DFT results

At the PET-OMat-S+D3(BJ) (machine-learned potential) level, macedonite (PbTiO3) shows a volume of 12.9 Å³/atom. Experiment gives it a volume of 12.66 Å³/atom (90 K, diffraction).